DFT results

r²SCAN+U shifted to the HSE06 gap gives trigonal CsMnCrF6 [P312, no. 149] a long-wavelength index of refraction of 1.45, an optical dielectric constant of 2.10, a refractive index at a wavelength of 589 nm of 1.46, a Δn (long-wavelength limit) of 0.016, a 589 nm birefringence of 0.017 and an Abbe number Vd of 65.
r²SCAN shifted to the HSE06 gap + spin-orbit coupling gives KIF [I4/mmm] a long-wavelength index of refraction of 1.88, an optical dielectric constant of 3.52, a refractive index at a wavelength of 589 nm of 1.97, a Δn (long-wavelength limit) of 0.626, a 589 nm birefringence of 0.775 and an energy at which direct absorption first reaches 1 per micrometre of 2.48 eV.
r²SCAN+rVV10 shifted to the HSE06 gap predicts that monoclinic Cs2Li2SrBr6 [C2/m, no. 12] has a long-wavelength index of refraction of 1.66, an optical dielectric constant of 2.75, a refractive index at a wavelength of 589 nm of 1.68, a Δn (long-wavelength limit) of 0.013, a 589 nm birefringence of 0.014 and an Abbe number Vd of 37.
r²SCAN shifted to the HSE06 gap + spin-orbit coupling predicts that tetragonal CaBi2S2F4 [I4/mmm, no. 139] has a long-wavelength index of refraction of 2.98, an optical dielectric constant of 8.90, a refractive index at a wavelength of 589 nm of 3.97, a Δn (long-wavelength limit) of 0.718, a 589 nm birefringence of 1.794 and an energy at which direct absorption first reaches 1 per micrometre of 2.11 eV.
r²SCAN+U shifted to the HSE06 gap predicts that tetragonal Fe(SeO4)Cl [P4/nmm, no. 129] has a long-wavelength index of refraction of 1.99, an optical dielectric constant of 3.95, a refractive index at a wavelength of 589 nm of 2.08, a Δn (long-wavelength limit) of 0.200, a 589 nm birefringence of 0.252 and an Abbe number Vd of 13.
r²SCAN+U shifted to the HSE06 gap gives triclinic Lu2V2O7 [P1, no. 1] a long-wavelength index of refraction of 2.27, an optical dielectric constant of 5.16, a Δn (long-wavelength limit) of 0.684, a 589 nm birefringence of 0.179, an energy at which direct absorption first reaches 1 per micrometre of 1.81 eV and a computed absorption onset relative to the band gap of 0.11 eV.
r²SCAN+rVV10 shifted to the HSE06 gap gives AgCmSe2 [P-421m] a long-wavelength index of refraction of 2.82, an optical dielectric constant of 7.96, a refractive index at a wavelength of 589 nm of 3.20, a Δn (long-wavelength limit) of 0.070, a 589 nm birefringence of 0.022 and an energy at which direct absorption first reaches 1 per micrometre of 2.24 eV.
r²SCAN+U shifted to the HSE06 gap predicts that CaMnSnO4 [Imma] has a long-wavelength index of refraction of 1.87, an optical dielectric constant of 3.49, a refractive index at a wavelength of 589 nm of 1.91, a Δn (long-wavelength limit) of 0.033, a 589 nm birefringence of 0.036 and an energy at which direct absorption first reaches 1 per micrometre of 4.41 eV.
r²SCAN shifted to the HSE06 gap predicts that Cs4RbK3F8 [R-3m] has a long-wavelength index of refraction of 1.48, an optical dielectric constant of 2.19, a refractive index at a wavelength of 589 nm of 1.49, a Δn (long-wavelength limit) of 0.005, a 589 nm birefringence of 0.005 and an Abbe number Vd of 82.
r²SCAN+U shifted to the HSE06 gap gives tetragonal Rb2NaUF8 [I-4m2, no. 119] a long-wavelength index of refraction of 1.50, an optical dielectric constant of 2.24, a refractive index at a wavelength of 589 nm of 1.51, a Δn (long-wavelength limit) of 0.008, a 589 nm birefringence of 0.009 and an Abbe number Vd of 51.
r²SCAN+rVV10 shifted to the HSE06 gap predicts that trigonal CsNdGeI6 [P312, no. 149] has a long-wavelength index of refraction of 2.09, an optical dielectric constant of 4.36, a refractive index at a wavelength of 589 nm of 2.22, a Δn (long-wavelength limit) of 0.048, a 589 nm birefringence of 0.082 and an Abbe number Vd of 11.
r²SCAN+U shifted to the HSE06 gap predicts that 4H-SrMnO3 [P63/mmc] has a long-wavelength index of refraction of 2.28, an optical dielectric constant of 5.22, a refractive index at a wavelength of 589 nm of 2.40, a Δn (long-wavelength limit) of 0.130, a 589 nm birefringence of 0.158 and an Abbe number Vd of 14. In experiments on SrMnO3 (cubic perovskite, Pm-3m), the electronic permittivity is 7.6 (ceramic, 300 K, infrared reflectivity above the phonon frequencies).
r²SCAN shifted to the HSE06 gap predicts that monoclinic KEu(CO3)2 [C2/c, no. 15] has a long-wavelength index of refraction of 1.73, an optical dielectric constant of 2.98, a refractive index at a wavelength of 589 nm of 1.83, a Δn (long-wavelength limit) of 0.224, a 589 nm birefringence of 0.347 and an energy at which direct absorption first reaches 1 per micrometre of 2.73 eV.
r²SCAN+U+rVV10 shifted to the HSE06 gap predicts that monoclinic KTlFeCl5 [C2/c, no. 15] has a long-wavelength index of refraction of 1.85, an optical dielectric constant of 3.40, a refractive index at a wavelength of 589 nm of 1.94, a Δn (long-wavelength limit) of 0.078, a 589 nm birefringence of 0.119 and an energy at which direct absorption first reaches 1 per micrometre of 2.75 eV.
r²SCAN+rVV10 shifted to the HSE06 gap gives triclinic C4N5S3 [P-1, no. 2] a long-wavelength index of refraction of 2.56, an optical dielectric constant of 6.53, a Δn (long-wavelength limit) of 1.419, a 589 nm birefringence of 3.518, an energy at which direct absorption first reaches 1 per micrometre of 1.26 eV and a computed absorption onset relative to the band gap of 0.08 eV.
r²SCAN+rVV10 shifted to the HSE06 gap gives monoclinic AgCm2Cl8 [C2/m, no. 12] a long-wavelength index of refraction of 2.25, an optical dielectric constant of 5.06, a refractive index at a wavelength of 589 nm of 2.20, a Δn (long-wavelength limit) of 0.524, a 589 nm birefringence of 0.673 and an energy at which direct absorption first reaches 1 per micrometre of 1.63 eV.
r²SCAN shifted to the HSE06 gap gives Ba4RhSbO8 [Cmmm] a long-wavelength index of refraction of 2.05, an optical dielectric constant of 4.22, a refractive index at a wavelength of 589 nm of 2.11, a Δn (long-wavelength limit) of 0.078, a 589 nm birefringence of 0.095 and an energy at which direct absorption first reaches 1 per micrometre of 3.98 eV.
r²SCAN shifted to the HSE06 gap predicts that Na3LiBi2O6 [C2/m] has a long-wavelength index of refraction of 2.76, an optical dielectric constant of 7.62, a refractive index at a wavelength of 589 nm of 1.75, a Δn (long-wavelength limit) of 1.006, a 589 nm birefringence of 0.665 and an energy at which direct absorption first reaches 1 per micrometre of 0.90 eV.
r²SCAN+U shifted to the HSE06 gap predicts that Ag2Co3(P2O7)2 [P-1] has a long-wavelength index of refraction of 1.77, an optical dielectric constant of 3.14, a refractive index at a wavelength of 589 nm of 1.79, a Δn (long-wavelength limit) of 0.032, a 589 nm birefringence of 0.034 and an Abbe number Vd of 50.
r²SCAN+rVV10 shifted to the HSE06 gap gives monoclinic Cs2GaAlSe4 [C2, no. 5] a long-wavelength index of refraction of 2.07, an optical dielectric constant of 4.29, a refractive index at a wavelength of 589 nm of 2.15, a Δn (long-wavelength limit) of 0.104, a 589 nm birefringence of 0.114 and an Abbe number Vd of 19.
r²SCAN shifted to the HSE06 gap predicts that trigonal LiCaGaF6 [P-31c, no. 163] has a long-wavelength index of refraction of 1.42, an optical dielectric constant of 2.03, a refractive index at a wavelength of 589 nm of 1.43, a Δn (long-wavelength limit) of 0.002, a 589 nm birefringence of 0.002 and an Abbe number Vd of 110.
r²SCAN+U shifted to the HSE06 gap gives monoclinic Zn2FeTaO6 [P21/m, no. 11] a long-wavelength index of refraction of 2.22, an optical dielectric constant of 4.93, a refractive index at a wavelength of 589 nm of 2.30, a Δn (long-wavelength limit) of 0.055, a 589 nm birefringence of 0.062 and an Abbe number Vd of 20.
r²SCAN+rVV10 shifted to the HSE06 gap predicts that K2ZnSnTe4 [I-42m] has a long-wavelength index of refraction of 2.72, an optical dielectric constant of 7.37, a refractive index at a wavelength of 589 nm of 3.32, a Δn (long-wavelength limit) of 0.379, a 589 nm birefringence of 0.507 and an energy at which direct absorption first reaches 1 per micrometre of 2.15 eV.
r²SCAN+rVV10 shifted to the HSE06 gap predicts that AuBO3 [P21/c] has a long-wavelength index of refraction of 2.19, an optical dielectric constant of 4.78, a refractive index at a wavelength of 589 nm of 2.32, a Δn (long-wavelength limit) of 0.560, a 589 nm birefringence of 0.701 and an Abbe number Vd of 8.9.
r²SCAN shifted to the HSE06 gap predicts that tetragonal BaReO4 [I41/a, no. 88] has a long-wavelength index of refraction of 1.98, an optical dielectric constant of 3.94, a refractive index at a wavelength of 589 nm of 2.11, a Δn (long-wavelength limit) of 0.103, a 589 nm birefringence of 0.388 and an energy at which direct absorption first reaches 1 per micrometre of 2.04 eV.
r²SCAN+U shifted to the HSE06 gap predicts that orthorhombic CaMn2O(PO4)2 [Pnma, no. 62] has a long-wavelength index of refraction of 1.93, an optical dielectric constant of 3.71, a refractive index at a wavelength of 589 nm of 2.19, a Δn (long-wavelength limit) of 0.156, a 589 nm birefringence of 0.239 and an energy at which direct absorption first reaches 1 per micrometre of 2.35 eV.
r²SCAN shifted to the HSE06 gap gives rhombohedral LaZn3As3 [R-3, no. 148] a long-wavelength index of refraction of 3.47, an optical dielectric constant of 12.1, a refractive index at a wavelength of 589 nm of 4.63, a Δn (long-wavelength limit) of 0.107, a 589 nm birefringence of 0.574 and an energy at which direct absorption first reaches 1 per micrometre of 1.80 eV.
r²SCAN shifted to the HSE06 gap predicts that BaH4I2O10·2H2O [C2/c] has a long-wavelength index of refraction of 1.75, an optical dielectric constant of 3.05, a refractive index at a wavelength of 589 nm of 1.77, a Δn (long-wavelength limit) of 0.055, a 589 nm birefringence of 0.058 and an Abbe number Vd of 38.
r²SCAN+rVV10 shifted to the HSE06 gap gives monoclinic K2Ba2US6 [C2/m, no. 12] a long-wavelength index of refraction of 2.12, an optical dielectric constant of 4.47, a refractive index at a wavelength of 589 nm of 2.28, a Δn (long-wavelength limit) of 0.124, a 589 nm birefringence of 0.180 and an energy at which direct absorption first reaches 1 per micrometre of 2.74 eV.
r²SCAN+rVV10 shifted to the HSE06 gap gives C16H13ClO3 [P-1] a long-wavelength index of refraction of 1.79, an optical dielectric constant of 3.20, a refractive index at a wavelength of 589 nm of 1.85, a Δn (long-wavelength limit) of 0.316, a 589 nm birefringence of 0.352 and an Abbe number Vd of 15.
r²SCAN+U shifted to the HSE06 gap gives monoclinic NiP2O7 [P21, no. 4] a long-wavelength index of refraction of 2.35, an optical dielectric constant of 5.52, a refractive index at a wavelength of 589 nm of 3.16, a Δn (long-wavelength limit) of 0.395, a 589 nm birefringence of 1.115 and an energy at which direct absorption first reaches 1 per micrometre of 2.07 eV.
r²SCAN+rVV10 shifted to the HSE06 gap gives monoclinic C15H20N2O3 [Cc, no. 9] a long-wavelength index of refraction of 1.74, an optical dielectric constant of 3.02, a refractive index at a wavelength of 589 nm of 1.78, a Δn (long-wavelength limit) of 0.387, a 589 nm birefringence of 0.446 and an Abbe number Vd of 22.